Computed values

We ran r²SCAN on Rh2PdSi3 in P21/c and found that its cell volume per atom is 14.1 Å³ per atom.
When Ag3ScZrTe5 in Pm is calculated with r2SCAN+rVV10, the cell volume per atom is 26.6 Å³ per atom.
We ran r2SCAN+rVV10 on Mg2VSe4F in P63/mmc and found that its cell volume per atom is 22.2 Å³ per atom.
When Y2CuMnO5 in Pmn21 is calculated with r2SCAN+U, the cell volume per atom is 13.8 Å³ per atom.
We ran r²SCAN on Nb5Ru4B in Cmcm and found that its cell volume per atom is 14.9 Å³ per atom.
We ran r2SCAN+rVV10 on NbVO4F2 in P21/c and found that its cell volume per atom is 12.7 Å³ per atom.
We ran r²SCAN on Ir2O3F in R-3m and found that its cell volume per atom is 12.3 Å³ per atom.
We ran r²SCAN on NiPd4 in R-3m and found that its cell volume per atom is 14.3 Å³ per atom.
We ran r2SCAN+rVV10 on AuInMoS4 in P21 and found that its cell volume per atom is 22.5 Å³ per atom.
We ran HSE06 on RaAc2O4 in Fd-3m and found that its cell volume per atom is 22.8 Å³ per atom.
When BaMo2O7 in Cmc21 is calculated with r²SCAN, the cell volume per atom is 14.5 Å³ per atom.
We ran r²SCAN on MoGa2B in P4/nmm and found that its cell volume per atom is 14.7 Å³ per atom.
When Ba2Pd6InB in Fm-3m is calculated with r²SCAN, the cell volume per atom is 21.6 Å³ per atom.
When NiGe6 in P-3m1 is calculated with r²SCAN, the cell volume per atom is 19.3 Å³ per atom.
When Li5NbO4 in P21/m is calculated with r²SCAN, the cell volume per atom is 8.8 Å³ per atom.
When Ti5TaC5 in C2/m is calculated with r²SCAN, the cell volume per atom is 11.2 Å³ per atom.
When cotunnite HfO2 is calculated with r2SCAN+rVV10, the cell volume per atom is 9.8 Å³ per atom. Measurements on HfO2 (P21/c) find a volume of 11.53 Å³/atom (diffraction).
We ran r²SCAN on AlHfBO5 in C2/m and found that its cell volume per atom is 9.6 Å³ per atom.
When AcTlPo2 in R-3m is calculated with r2SCAN+rVV10, the cell volume per atom is 41.7 Å³ per atom.
We ran r²SCAN on BaNi3Se4 in P21/c and found that its cell volume per atom is 21.8 Å³ per atom.
When YTi3N5 in Pbcm is calculated with r²SCAN, the cell volume per atom is 10.7 Å³ per atom.
We ran r²SCAN on Ta4Ge in C2 and found that its cell volume per atom is 17.8 Å³ per atom.
When Sr2MoOS3 in P-1 is calculated with r²SCAN, the cell volume per atom is 22.4 Å³ per atom.
We ran r²SCAN on MnAuSi2 in C2/m and found that its cell volume per atom is 13.5 Å³ per atom.